At the DFT-LDA level, Au2WS4 in I-42m shows a lowest zone-center optical phonon frequency (negative if imaginary) of 43.50 1/cm. At the GGA-PBEsol level, full-Heusler VFe2Al shows a lowest zone-center optical phonon frequency (negative if imaginary) of 236.8 1/cm. At the Stillinger-Weber (force field) level, Cd6S2Se3Te in Cm shows a lowest zone-center optical phonon frequency (negative if imaginary) of 63.43 1/cm. At the PET-OMat-S (machine-learned potential) level, W6Os7 in R-3m shows a lowest zone-center optical phonon frequency (negative if imaginary) of -46.76 1/cm. At the PET-OMat-S+D3(BJ) (machine-learned potential) level, MgVI4 in P2/m shows a lowest zone-center optical phonon frequency (negative if imaginary) of 63.50 1/cm. At the PET-OMat-S (machine-learned potential) level, USi3 in Pm-3m ((001) biaxial strain, ε∥ = +1.5%, ε⊥ = 0) shows a lowest zone-center optical phonon frequency (negative if imaginary) of 157.8 1/cm. At the r²SCAN level, KCs3I4 in Cmmm shows a lowest zone-center optical phonon frequency (negative if imaginary) of 20.93 1/cm. According to SevenNet-0 (machine-learned potential), CsScCuF6 in P312 has a lowest zone-center optical phonon frequency (negative if imaginary) of -98.84 1/cm. According to rVV10, SnF4 in C2/c (under 4 GPa) has a lowest zone-center optical phonon frequency (negative if imaginary) of 110.4 1/cm. At the PET-MAD-S 1.6 (machine-learned potential) level, MgSn2ZnTe4 in P2/m shows a lowest zone-center optical phonon frequency (negative if imaginary) of -47.12 1/cm. According to GGA-PBEsol, KGeO2H in Cmcm has a lowest zone-center optical phonon frequency (negative if imaginary) of -69.19 1/cm. At the GGA-PBEsol level, rosiaite-type PbSb2O6 (-0.75% uniaxial strain parallel to [1-100]) shows a lowest zone-center optical phonon frequency (negative if imaginary) of 75.72 1/cm, an average electronic part of the relative permittivity of 4.502 and a mean long-wavelength refractive index of 2.122. As measured, unstrained PbSb2O6 (P-31m) has a refractive index of 2.092 (at 589 nm, in the basal plane, immersion in Cargille liquids). At the SevenNet-l3i5+D3(BJ) (machine-learned potential) level, Sc2InAl2N5 in P-1 shows a lowest zone-center optical phonon frequency (negative if imaginary) of -122.9 1/cm. At the GGA-PBEsol level, MoAl2 in I4/mmm shows a lowest zone-center optical phonon frequency (negative if imaginary) of 246.6 1/cm. According to PET-MAD-S 1.6 (machine-learned potential), HfZr4N5 in I4/mmm has a lowest zone-center optical phonon frequency (negative if imaginary) of 86.26 1/cm. According to GGA-PBEsol, Co4NiCu in P-6 has a lowest zone-center optical phonon frequency (negative if imaginary) of 152.3 1/cm. According to SevenNet-0 (machine-learned potential), MnFe3Pt3Ni in Pmm2 has a lowest zone-center optical phonon frequency (negative if imaginary) of 35.90 1/cm. According to GGA-PBEsol, Cr2NiGe in P4/mmm has a lowest zone-center optical phonon frequency (negative if imaginary) of 135.5 1/cm. At the r²SCAN level, MnPt5Sb in P4/mmm shows a lowest zone-center optical phonon frequency (negative if imaginary) of 72.79 1/cm. According to GGA-PBEsol, ZnSe in P63mc has a lowest zone-center optical phonon frequency (negative if imaginary) of 20.90 1/cm. At the AM05 level, HfGeO4 in I-4m2 shows a lowest zone-center optical phonon frequency (negative if imaginary) of 145.9 1/cm. At the PET-OMAD-S (machine-learned potential) level, LiTiRhGe in F-43m shows a lowest zone-center optical phonon frequency (negative if imaginary) of 193.2 1/cm. According to GGA-PBEsol, AuCd2InSe4 in I-42m has a lowest zone-center optical phonon frequency (negative if imaginary) of 11.67 1/cm. According to HSE, NaNbO3 in Pm-3m has a lowest zone-center optical phonon frequency (negative if imaginary) of -201.3 1/cm.